Computed values

CsHg2GaSe4 in I222 / GGA-PBEsol / theoretical Eg (direct): 1.292 eV
Mg2SiO4 in Fddd / HSE / theoretical Eg (direct): 6.203 eV [expt.: Mg2SiO4 (forsterite, Pnma): band gap 8.7 eV (300 K, normal-incidence specular reflectance)]
TlInF3(1 1 0) surface in C2/m, 4.2 Å thick / HSE / theoretical Eg (direct): 4.343 eV
LuHOSe(1 0 0) surface in P21/m, 15.2 Å thick / N12-SX / theoretical Eg (direct): 3.684 eV
PbO2 in Pnnm, (100) surface, 12.5 Å film / r²SCAN / theoretical Eg (direct): 0.510 eV
La2PtN2 in I4/mmm / HSE12+SOC / theoretical Eg (direct): 0.238 eV
SrYSe2F(1 0 0) surface in P4/nmm, 8.1 Å thick / HISS / theoretical Eg (direct): 1.800 eV
Rb2TeBr4I2 in I4/m / r2SCAN+rVV10 / theoretical Eg (direct): 2.242 eV
BaO3(0 1 0) surface in Aea2, 3.6 Å thick / HSEsol+SOC / theoretical Eg (direct): 3.872 eV
Ra2ZnBi2 in Ibam / HSE / theoretical Eg (direct): 0.884 eV / hole eff. mass (directional harmonic avg.): 0.164 m_e
Hg3Zn2Te5 in C2 / HSE / theoretical Eg (direct): 0.719 eV / hole eff. mass (directional harmonic avg.): 0.129 m_e
ordered CdS0.25Se0.75 in C2/m / HSE12s / theoretical Eg (direct): 0.619 eV
α-cristobalite silica(1 0 1) surface, 8.2 Å thick / GW (G0W0 from r2SCAN) / theoretical Eg (direct): 9.308 eV [expt.: bulk SiO2 (P42/mnm): optical gap 8.75 eV (single crystal, 290 K, optical absorption threshold)]
Ba2AuN(11-20) surface in R3m, 7.9 Å thick / r²SCAN / theoretical Eg (direct): 1.018 eV
ferroelectric orthorhombic hafnium oxide / HLE16 / theoretical Eg (direct): 4.566 eV [expt.: HfO2 (phase not stated): smallest direct gap 5.9 eV]
chalcopyrite CuBSe2 in I-42d / TASK / theoretical Eg (direct): 2.109 eV
MgSi2O5(0 0 1) surface in Cmcm, 19.2 Å thick / r²SCAN / theoretical Eg (direct): 4.278 eV
KNa2P(1 0 0) surface in Pmmn, 14.7 Å thick / HSE / theoretical Eg (direct): 0.831 eV
SnWMoS6 in Cm, 2D sheet, 1-layer / HSE06+D3 / theoretical Eg (direct): 1.168 eV
GaSF in R3m, 2D sheet, 1-layer / DFT-LDA / theoretical Eg (direct): 3.311 eV
W2Mo3S10 in Cm, sheet, 1 layer / HSE06+D3(BJ) / theoretical Eg (direct): 2.235 eV [expt.: Mo0.6W0.4S2 (alloy, P63/mmc): optical gap 1.83 eV (film, 5.2 nm, A exciton peak in optical transmission)]
RbZnI3 in C2/m / HSE / theoretical Eg (direct): 4.197 eV
SrH2S2 in P-3m1, sheet, 4 layers / HSEsol / theoretical Eg (direct): 4.697 eV / hole eff. mass (directional harmonic avg.): 0.779 m_e
CuBO2 in I-42d, (110) surface, 9.1 Å film / HSE / theoretical Eg (direct): 3.295 eV